Calculations on Ni7Cu2 (space group P-31m, no. 162) with r2SCAN meta-GGA yield an atomic volume of 11 Å³ per atom.
With DFT-LDA, we obtain for TiCo4Cu (space group F-43m, no. 216) an atomic volume of 11 Å³ per atom.
With rev-vdW-DF2, we obtain for Re3S4Se2 (space group P3m1) an atomic volume of 19 Å³ per atom.
Calculations on NbMoTe4 (space group P-3m1, no. 164) with rev-vdW-DF2 yield an atomic volume of 26 Å³ per atom.
Calculations on Zr4In2AlGa (space group Cmmm, no. 65) (ε_biax = +2% in the (001) plane) with GGA-PBEsol yield an atomic volume of 20 Å³ per atom.
Calculations on Mn2Fe2Pt3 (space group Imm2, no. 44) with r2SCAN meta-GGA (remark: doubtful: it relaxed to a cell whose proportions differ from the given one's by over 8%) yield an atomic volume of 14 Å³ per atom.
Calculations on Fe5Co5PtNi (space group Imm2, no. 44) (ε_biax = -0.5% in the (001) plane) with EAM (force field) yield an atomic volume of 11 Å³ per atom.
With GGA-PBEsol, we obtain for InGaBi2 (space group Ama2, no. 40) an atomic volume of 35 Å³ per atom.
Calculations on Pd6PbSb (space group C2/m) (P4/mmm order) with MACE-MPA-0 (machine-learned potential) yield an atomic volume of 17 Å³ per atom.
With SevenNet-l3i5 (machine-learned potential), we obtain for BaNi2Ge (space group P63/mmc) an atomic volume of 21 Å³ per atom.
Calculations on Ir3Si (space group I4/mcm, no. 140) (ε_biax = +4.5% in the (001) plane) with GGA-PBEsol yield an atomic volume of 14 Å³ per atom.
Experimentally, unstrained MoGe2 (Pnma) has a volume of 15.65 Å³/atom (diffraction). Calculations on beta-MoGe2 (space group I4/mmm) (-1.2% biaxial strain in the (100) plane) with GGA-PBEsol yield an atomic volume of 15 Å³ per atom.
Calculations on Ca2LiAuIn4 (space group Amm2) with r2SCAN meta-GGA yield an atomic volume of 24 Å³ per atom.
Calculations on Ta2Se3 (space group P21/m, no. 11) with PET-OMAD-S (machine-learned potential) yield an atomic volume of 19 Å³ per atom.
With r2SCAN+rVV10, we obtain for CoNi3GeSi3 (space group R3, no. 146) (ε_biax = +3% in the (0001) plane) an atomic volume of 12 Å³ per atom.
With rMS-RPBEl, we obtain for HfCrN (space group P4/nmm, no. 129) ([001] axis strained uniaxially by -1%) an atomic volume of 12 Å³ per atom.
With rVV10, we obtain for Zr5Se6Te4 (space group P-3m1, no. 164) (ε_biax = +1% in the (0001) plane) an atomic volume of 29 Å³ per atom.
With PET-OMAD-S (machine-learned potential), we obtain for Hf3ZrSb2As2 (space group P-3m1) (-1.5% biaxial strain in the (10-10) plane) an atomic volume of 21 Å³ per atom.
With r2SCAN meta-GGA, we obtain for Ta4Pt5Pd (space group P4/mmm, no. 123) ([100] axis strained uniaxially by +3%) an atomic volume of 16 Å³ per atom.
Calculations on SrRu2Se6 (space group P-31m, no. 162) with AM05 yield an atomic volume of 22 Å³ per atom.
With r2SCAN+D3(BJ), we obtain for C8H6Se2 (space group P21/c, no. 14) (under 2 GPa) an atomic volume of 11 Å³ per atom.
Calculations on WCu5 (space group Amm2, no. 38) (ε_biax = -3% in the (100) plane) with r2SCAN meta-GGA yield an atomic volume of 12 Å³ per atom.
With GGA-PBEsol, we obtain for HfTiSi (space group P4/nmm, no. 129) an atomic volume of 17 Å³ per atom.
With PET-MAD-S 1.6 (machine-learned potential), we obtain for InYZn (space group P-62m, no. 189) an atomic volume of 22 Å³ per atom.